formula; space group; system; expt.; method; result
cubic AsB; -; +1.5% uniaxial deformation along [001]; unstrained AsB (F-43m): volume = 13.63 Å³/atom (diffraction); r2SCAN; V/N 13.8 Å³/atom
NbTiMo4; Cmm2; -; -; r2SCAN; "density 9.053 g cm⁻³; average distance from each atom to its closest neighbor 2.714 angstrom; lattice parameter a 3.175 angstrom; unit-cell edge length b 4.523 angstrom; c 13.40 angstrom; Ti-site bond length averaged over the 8 nearest neighbours 2.744 angstrom"
HfTiMo6; Cmmm; -; -; PBEsol; ρ(300 K) 7.7 μΩ·cm
AlGa₄P₅; R3m, No. 160; -; -; optB88-vdW; theoretical band gap 1.66 eV
Si₇Sn; P3m1, No. 156; -1.6% uniaxial deformation along [11̄00]; -; r2SCAN; "lattice parameter a 3.881 angstrom; c 13.06 angstrom; density 3.041 g cm⁻³; average distance from each atom to its closest neighbor 2.380 angstrom; minimum distance from Si to its nearest neighbors 2.348 angstrom; longest center-to-vertex distance in the Si coordination polyhedron 2.593 angstrom"
BaSrZnAs2; Cmc21; -; -; PET-OMat-S (machine-learned potential); lowest ω_opt(Γ) (< 0 if imaginary) 55.82 cm⁻¹
vacancy-ordered double perovskite Br₆Cs₂Hf; Fm3̄m, No. 225; input cell with Fm-3m symmetry; -; r2SCAN+D3(BJ); "lowest ω_opt(Γ) (< 0 if imaginary) 35.63 cm⁻¹; relative permittivity ε_r (electronic contribution, averaged over directions) 3.259; orientationally averaged refractive index in the long-wavelength limit 1.805; birefringence (n_e − n_o) 0.000"
Ca₂CsKSb₂; P4mm, No. 99; -; -; PBEsol; electron effective mass 0.60 m₀